LaNiAs2 (space group P4/nmm), -1% biaxial strain in the (001) plane; r2SCAN meta-GGA; density of states within about 0.2 eV of the Fermi level: 0.726 states/eV per atom; energy relative to the unstrained cell: 1.336 meV/atom; mean in-plane stress, positive in tension: -1.054 GPa
Ir4ScMg (space group No. 216), on the lattice of MgYIr4; PBEsol+SOC; density of states within about 0.2 eV of the Fermi level: 0.954 states/eV per atom
MoRu2RhAl2 (space group P4mm); SG4; density of states within about 0.2 eV of the Fermi level: 0.566 states/eV per atom
In3AgAu3Pd2 (space group No. 189), at 10 GPa; MVS; density of states within about 0.2 eV of the Fermi level: 0.269 states/eV per atom
RuLaGe (space group No. 129); optB88-vdW; density of states within about 0.2 eV of the Fermi level: 0.790 states/eV per atom
PtAlIn (space group P4/nmm); DFT-LDA; density of states within about 0.2 eV of the Fermi level: 0.386 states/eV per atom
WIr5 (space group Amm2), +2.4% biaxial strain in the (100) plane; DFT (PBEsol); density of states within about 0.2 eV of the Fermi level: 0.800 states/eV per atom; energy relative to the unstrained cell: 33.76 meV/atom; mean in-plane stress, positive in tension: 15.02 GPa
AlZnAg2Sc4 (space group No. 166); r2SCAN meta-GGA; density of states within about 0.2 eV of the Fermi level: 0.728 states/eV per atom; shear modulus (Hill average): 36.00 GPa; Young's modulus (Hill average): 94.66 GPa; elastic constant C11: 149.9 GPa; elastic constant C12: 62.26 GPa; elastic constant C13: 43.29 GPa
Al2PtIrMg4 (space group No. 187), at 6 GPa; optB88-vdW; density of states within about 0.2 eV of the Fermi level: 0.438 states/eV per atom
1T-PtSe2, +5.4% shear strain between [1-100] and [11-20]; r2SCAN+D3(BJ); density of states within about 0.2 eV of the Fermi level: 0.164 states/eV per atom; mean Fermi velocity: 3.603 10⁵ m/s; energy relative to the unstrained cell: 12.01 meV/atom; shear stress: 3.372 GPa
Hf2S3Se (space group No. 42), at 12 GPa; HSEsol; density of states within about 0.2 eV of the Fermi level: 0.329 states/eV per atom
Al6CuIr (space group No. 187); r2SCAN meta-GGA; density of states within about 0.2 eV of the Fermi level: 0.301 states/eV per atom
Pt4MgCa2Ge3 (space group No. 115), -3% biaxial strain in the (110) plane; HSE06 hybrid DFT; density of states within about 0.2 eV of the Fermi level: 0.348 states/eV per atom
K2ScRuO6 (space group Fm-3m); MS0; density of states within about 0.2 eV of the Fermi level: 0.397 states/eV per atom
CuPt3Ge6 (space group No. 166), +3% uniaxial strain along [0001]; optB88-vdW; density of states within about 0.2 eV of the Fermi level: 0.352 states/eV per atom
rock-salt TiC (space group Fm-3m), -0.5% uniaxial strain along [110]; HSE06 hybrid DFT; density of states within about 0.2 eV of the Fermi level: 0.092 states/eV per atom
Nb6GeSb (space group No. 200); optB88-vdW (remark: doubtful: the average over energy may be far from the value at the Fermi level itself, and can even change the other way); density of states within about 0.2 eV of the Fermi level: 1.224 states/eV per atom
Fe2B (space group No. 140), -2.4% biaxial strain in the (001) plane; DFT (PBEsol); density of states within about 0.2 eV of the Fermi level: 0.864 states/eV per atom; spin polarisation near the Fermi level: -9.49 %; largest spin moment on one atom: 1.592 μB; magnetocrystalline anisotropy (positive for an easy axis): 0.081 meV/atom; magnetocrystalline anisotropy per volume (positive for an easy axis): 1.550 MJ/m³; orbital moment of the most magnetic element: 0.036 μB; vs observed: unstrained Fe2B (tetragonal CuAl2-type, I4/mcm): ordered moment = 1.9 μB (for Fe); unstrained Fe2B (tetragonal, I4/mcm): magnetic anisotropy constant = -0.43 MJ/m³ (293 K)
Ti2SnSe6 (space group P-31m); rev-vdW-DF2; density of states within about 0.2 eV of the Fermi level: 0.404 states/eV per atom
SnAgPd (space group No. 129); PBEsol+SOC; density of states within about 0.2 eV of the Fermi level: 0.424 states/eV per atom
PdZn2Au (space group No. 123); TM; density of states within about 0.2 eV of the Fermi level: 0.316 states/eV per atom; mean Fermi velocity: 10.02 10⁵ m/s
Ni3CoSe2S2 (space group No. 35); DFT (PBEsol); density of states within about 0.2 eV of the Fermi level: 0.744 states/eV per atom; spin polarisation near the Fermi level: 27.77 %; largest spin moment on one atom: 0.971 μB
IrSi (space group No. 59); DFT (PBEsol); density of states within about 0.2 eV of the Fermi level: 0.444 states/eV per atom; mean Fermi velocity: 5.189 10⁵ m/s
Ir2Co3Si5 (space group No. 12), +1.6% uniaxial strain along [100], other dimensions held; DFT (PBEsol); density of states within about 0.2 eV of the Fermi level: 0.531 states/eV per atom; energy relative to the unstrained cell: 2.491 meV/atom; uniaxial stress, positive in tension: 4.165 GPa
Rh3NbB (space group No. 221); DFT (PBEsol); density of states within about 0.2 eV of the Fermi level: 1.287 states/eV per atom; shear modulus (Hill average): 68.64 GPa; Young's modulus (Hill average): 189.2 GPa; elastic constant C11: 438.6 GPa; elastic constant C12: 168.7 GPa; elastic constant C44: 42.07 GPa
ScTi2N (space group No. 160), on the lattice of Ti2InN; optPBE-vdW; density of states within about 0.2 eV of the Fermi level: 0.846 states/eV per atom; mean Fermi velocity: 1.992 10⁵ m/s
ZnSc2GdN (space group No. 123); DFT (PBEsol); density of states within about 0.2 eV of the Fermi level: 0.791 states/eV per atom; spin polarisation near the Fermi level: -24.22 %; largest spin moment on one atom: 6.869 μB; shear modulus (Hill average): 65.12 GPa; Young's modulus (Hill average): 160.5 GPa; elastic constant C11: 186.3 GPa
Ir2NiSi2 (space group P3m1); GAM; density of states within about 0.2 eV of the Fermi level: 0.752 states/eV per atom
HgAg4 (space group Immm); DFT (PBEsol); density of states within about 0.2 eV of the Fermi level: 0.284 states/eV per atom; shear modulus (Hill average): 28.91 GPa; Young's modulus (Hill average): 79.75 GPa; Poisson's ratio (Hill average): 0.379; longitudinal speed of sound in a polycrystal: 3.514 km/s; transverse speed of sound in a polycrystal: 1.549 km/s
AlPd2Y (space group No. 194), +2% biaxial strain in the (0001) plane; BLYP; density of states within about 0.2 eV of the Fermi level: 0.579 states/eV per atom; mean in-plane stress, positive in tension: 2.880 GPa
Ni2PtPdW2 (space group No. 99); HLE17; density of states within about 0.2 eV of the Fermi level: 0.787 states/eV per atom
NiCu3Ru5 (space group Imm2), +1% biaxial strain in the (001) plane; DFT-LDA; density of states within about 0.2 eV of the Fermi level: 0.971 states/eV per atom